TaWS4, sheet; PBE; density of states within about 0.2 eV of the Fermi level 0.385 states/eV per atom
ordered HfTe1.5S1.5, 2D slab, +1% in-plane biaxial strain; PET-MAD-S 1.6 (machine-learned potential); energy relative to the unstrained cell 0.958 meV/atom; mean in-plane stress, positive in tension 0.528 N/m
monoclinic Pt3PdGeSi3 (Pm, No. 6), +1.6% isotropic strain within the (001) plane; PBE; density of states within about 0.2 eV of the Fermi level 0.251 states/eV per atom; energy relative to the unstrained cell 5.374 meV/atom; mean in-plane stress, positive in tension 3.442 GPa
Ge2Si3 (C2/m); GW (G₀W₀@PBE); calculated smallest direct gap 1.210 eV
orthorhombic Ni6Al2BiSb (Pmm2, No. 25); r2SCAN; energy of formation -0.1 eV/atom
tetragonal MnAlSn (P4/nmm, No. 129); PBE; net moment 0.7 μB/atom
orthorhombic Ga2NCl (Pmn21, No. 31); HSE06@PBE; calculated smallest direct gap 2.613 eV
TaNbAsP (Imm2), -1.5% biaxial strain in the (010) plane; PET-OMat-S (machine-learned potential); volume 17 Å³/atom
orthorhombic FeTeS (Pmn21, No. 31), [001]–[100] shear strain: +2.25%; PBE (remark: without LO-TO splitting); top optical phonon 337 cm-1
rhombohedral aluminium carbide (R-3m, No. 166), +3.6% isotropic strain within the (11-20) plane; PBEsol; lowest optical phonon at the zone centre (negative if imaginary) 163.5 cm⁻¹
cubic titanium monophosphide (TiP) (Fm-3m, No. 225); LDA; energy of formation -1.2 eV/atom; vs measured: TiP (hexagonal, P63/mmc): formation enthalpy = -283 kJ/mol (298 K)
orthorhombic Hf2TiO6 (Immm, No. 71), lattice fixed to that of Hf2ZrO6; r2SCAN (remark: without LO-TO splitting); top optical phonon 645 cm-1
monoclinic antimony(III) bromide (SbBr3) (C2/m, No. 12); HSE06@PBE; calculated band gap 2.9 eV
MoNbN2 (P4/mmm), on the lattice of ZrNbN2; PBEsol; net moment 0.0 μB/atom
orthorhombic Fe2CoPtNi4 (Pmmm, No. 47), [100]–[010] shear strain: +0.75%; PBEsol; mean distance to the nearest neighbour 2.463 Å; shortest distance from Pt to its first shell of neighbours 2.520 Å; longest distance from Pt to its first shell of neighbours 2.583 Å
4H-SnSe2 (P63mc); GW (G₀W₀@PBE); calculated band gap 0.6 eV; vs measured: SnSe2 (P-3m1): band gap = 1.0 eV
orthorhombic VSnS4 (Cmmm, No. 65), 0.5 GPa; AM05; volume 21 Å³/atom
hexagonal manganese(II) telluride (MnTe) (P63/mmc, No. 194), +1% strain applied along the [11-20] axis; LDA (remark: not the ground state); density of states within about 0.2 eV of the Fermi level 1.264 states/eV per atom; mean Fermi velocity 2.749 10⁵ m/s; spin polarisation near the Fermi level -48.34 %; largest spin moment on one atom 3.176 μB; vs measured: MnTe (P63/mmc): ordered moment = 4.62 μB (for Mn, at 2 K, by neutron diffraction, on a single crystal)
monoclinic Bi2SbGaTe6 (Cm, No. 8), +0.75% isotropic strain within the (100) plane; LDA (remark: doubtful); density of states within about 0.2 eV of the Fermi level 0.133 states/eV per atom
InScAl4N6 (P3m1); PET-MAD-S 1.6 (machine-learned potential) (remark: without LO-TO splitting); top optical phonon 841 cm-1
hcp magnesium metal (P63/mmc, No. 194), 1.5 GPa; PET-MAD-S 1.6 (machine-learned potential); volume 22 Å³/atom; vs measured: Mg (P63/mmc) at ambient pressure: volume = 23.79 Å³/atom (diffraction)
orthorhombic PdNiGe2 (Pmn21, No. 31), +2.25% equibiaxial strain in (001), other strain components zero; rev-vdW-DF2; calculated band gap 0.0 eV
tetragonal tantalum(V) oxide (Ta2O5) (I4/mmm, No. 139); SevenNet-0 (machine-learned potential); volume 19 Å³/atom; vs measured: Ta2O5 (Pmmm): volume = 12.73 Å³/atom (diffraction)
monoclinic Li5GeP3 (C2/c, No. 15); PBE; mean distance from the Ge site to its 4 nearest neighbours 2.453 Å